DFT results

We ran Tersoff (force field) on ordered Si0.5Ge0.5 (Pmma) (-3% equibiaxial strain in (100)) and found that its lowest optical phonon at the zone centre (negative if imaginary) is 178.1 cm⁻¹.

When ordered In0.2Ga0.6Al0.2P (R3m) (under biaxial strain of +2.25% in the (0001) plane, other dimensions fixed) is calculated with PBEsol, the lowest optical phonon at the zone centre (negative if imaginary) is 48.07 cm⁻¹.

We ran PBEsol+D3(BJ) on GeSi2N4 (Cc) (-2% biaxial strain in the (001) plane) (remark: doubtful) and found that its hole mass (harmonic mean over directions) is 1.248 m_e.

We ran r2SCAN on YFe3Ga4O12 (C2) and found that its largest spin moment on one atom is 4.170 μB.

We ran PBE on K6IrCrF12 (R-3m) (at a pressure of 2 GPa) and found that its lattice constant a is 6.232 Å, its lattice constant c is 30.48 Å, its density is 3.434 g/cm³, its mean distance to the nearest neighbour is 2.241 Å, its shortest distance from Cr to its first shell of neighbours is 1.917 Å and its longest distance from Cr to its first shell of neighbours is 1.917 Å.

When lutetium nickel borocarbide (I4/mmm) (+1.5% strain along [110], no Poisson relaxation) is calculated with MACE-MPA-0 (machine-learned potential), the energy relative to the unstrained cell is 2.517 meV/atom and the uniaxial stress, positive in tension is 4.967 GPa.

We ran PBEsol on ordered Ge0.125Si0.875 (I-42m) and found that its computed smallest direct gap is 0.550 eV.

We ran PBEsol on barium cuprate (Pmma) (remark: doubtful) and found that its energy relative to the Cmcm structure is 89.20 meV/atom.

We ran r2SCAN on Sc2AlN3 (P-3m1) (P3m1 order with 17% unlike pairs) and found that its energy relative to the P-3m1 order with 33% unlike pairs is 5.443 meV/atom.

We ran LDA on sodium hydrosulfide (P21/m) (strained +1.8% in shear between [001] and [010]) and found that its computed band gap is 3.18 eV.

We ran PET-OMat-S (machine-learned potential) on Laves phase RbBi2 (-1% equibiaxial strain in (001)) and found that its energy relative to the unstrained cell is 1.176 meV/atom and its mean in-plane stress, positive in tension is -0.495 GPa.

When a 2D form of ordered Hf0.5Ti0.5AsBr (+2% in-plane biaxial strain) is calculated with LAK (remark: doubtful), the ionization potential is 5.58 eV.

When ordered GaTe0.5Se0.5 (P-6m2) is calculated with PET-OMAD-S+D3(BJ) (machine-learned potential), the formation energy is -0.36 eV per atom.

We ran PBEsol on ordered Si0.125Ge0.875 (P-43m) (+0.8% equibiaxial strain in (111)) and found that its lowest optical phonon at the zone centre (negative if imaginary) is 72.19 cm⁻¹.

We ran PET-MAD-S 1.6 (machine-learned potential) on TlAlAs2 (P4/mmm) and found that its volume is 22.5 Å³ per atom.

We ran MACE-MPA-0 (machine-learned potential) on ordered Sn0.5Si0.5O2 (P2) (-1.5% strain applied along the [100] axis) and found that its volume is 14.7 Å³ per atom.

We ran PBEsol on TaNbO5 (Pm) (+1% equibiaxial strain in (001)) and found that its longest distance from O to its first shell of neighbours is 2.150 Å and its strain normal to the (001) plane is -0.633 %.

When Ga2AlAs3 (Imm2) (-1.6% equibiaxial strain in (001)) is calculated with PBEsol, the volume is 22.6 Å³ per atom.

We ran PBEsol on tin arsenide (Fm-3m) (lattice parameters set to SnSb values) and found that its density of states within about 0.2 eV of the Fermi level is 0.435 states/eV per atom, its mean Fermi velocity is 11.99 10⁵ m/s, its shear modulus (Hill average) is 23.82 GPa, its Young's modulus (Hill average) is 54.95 GPa, its elastic constant C11 is 59.71 GPa and its elastic constant C12 is 9.78 GPa.

We ran PET-MAD-S 1.6 (machine-learned potential) on InAlPBi (R3m) and found that its shear modulus (Hill average) is 22.58 GPa, its Young's modulus (Hill average) is 59.09 GPa, its elastic constant C11 is 77.22 GPa, its elastic constant C12 is 34.85 GPa, its elastic constant C13 is 34.21 GPa and its elastic constant C33 is 106.6 GPa.

We ran PBE on paraelectric lithium tantalate and found that its volume is 10.8 Å³ per atom. Experiment gives LiTaO3 (R3c) a volume of 10.56 Å³/atom (diffraction).

We ran PBE on ordered In0.25Ga0.25Al0.5N (Cm) (-2% equibiaxial strain in (001)) and found that its mean electron effective mass is 0.19 electron masses.

When MnCoB2P2 (Pm) is calculated with PBEsol, the density of states within about 0.2 eV of the Fermi level is 0.592 states/eV per atom, the spin polarisation near the Fermi level is -1.97 % and the largest spin moment on one atom is 0.562 μB.

We ran PBEsol on AuIn2 (C2/m) (remark: doubtful) and found that its mean Fermi velocity is 12.52 10⁵ m/s.